Computed values

## HfTiAgAu [P4mm, No. 99]
r2SCAN results
volume per atom: 18 Å^3/atom

## Sr2PbMnCl8 [P2/m]
r2SCAN+U+rVV10 results
volume per atom: 29 Å^3/atom

## DyWB4 [Pbam]
r2SCAN results
volume per atom: 11 Å^3/atom

## LaRh6Sb4 [P-6m2, No. 187]
r2SCAN results
volume per atom: 18 Å^3/atom

## Zr2Pt2Zn [P4/mbm, No. 127]
r2SCAN results
volume per atom: 19 Å^3/atom

## MoNi7 [P-6m2, No. 187]
r2SCAN results
volume per atom: 11 Å^3/atom

## YScIr2Ge4 [Immm, No. 71]
r2SCAN results
volume per atom: 18 Å^3/atom

## CuAg2Zn6 [C2/c, No. 15]
r2SCAN results
volume per atom: 15 Å^3/atom

## C8H23AgN2O5 [P-1, No. 2]
r2SCAN+rVV10 results
volume per atom: 8 Å^3/atom

## SrGaSi [P6_3/mmc, No. 194]
r2SCAN results
volume per atom: 24 Å^3/atom

## Ca6Pt3Ag [P2_1/m, No. 11]
r2SCAN results
volume per atom: 27 Å^3/atom

## C10H28N32O8 [P-1, No. 2]
r2SCAN+rVV10 results
volume per atom: 9 Å^3/atom

## Sr2Pt2Sn [Immm]
r2SCAN results
volume per atom: 25 Å^3/atom

## Ca2AlVO5 [Cm, No. 8]
r2SCAN+U results
volume per atom: 12 Å^3/atom

## Na2SmBiSe4 [P2/m]
r2SCAN+rVV10 results
volume per atom: 26 Å^3/atom

## Cs2WS4 [P21/m]
r2SCAN+rVV10 results
volume per atom: 33 Å^3/atom
experiment: Cs2WS4 (Pnma): volume 33.20 Å³/atom (170 K, diffraction)

## Sc4Sb3Te [Cmmm, No. 65]
r2SCAN+rVV10 results
volume per atom: 25 Å^3/atom

## La2AgBi4 [P-4m2, No. 115]
r2SCAN+rVV10 results
volume per atom: 31 Å^3/atom

## K3La2AcTe6 [C2/m, No. 12]
r2SCAN+rVV10 results
volume per atom: 39 Å^3/atom

## Sr2MgGa4Sn3 [P-4m2, No. 115]
r2SCAN results
volume per atom: 26 Å^3/atom

## Pt2Cu2Au [Cmmm]
r2SCAN results
volume per atom: 15 Å^3/atom

## CaAg2Ge2 [I4/mmm, No. 139]
r2SCAN results
volume per atom: 20 Å^3/atom
experiment: volume 20.49 Å³/atom (diffraction)

## Sr2Zn4In3Ga [P-4m2]
r2SCAN results
volume per atom: 23 Å^3/atom

## Pd8ZnAl2 [C2/m, No. 12]
r2SCAN results
volume per atom: 15 Å^3/atom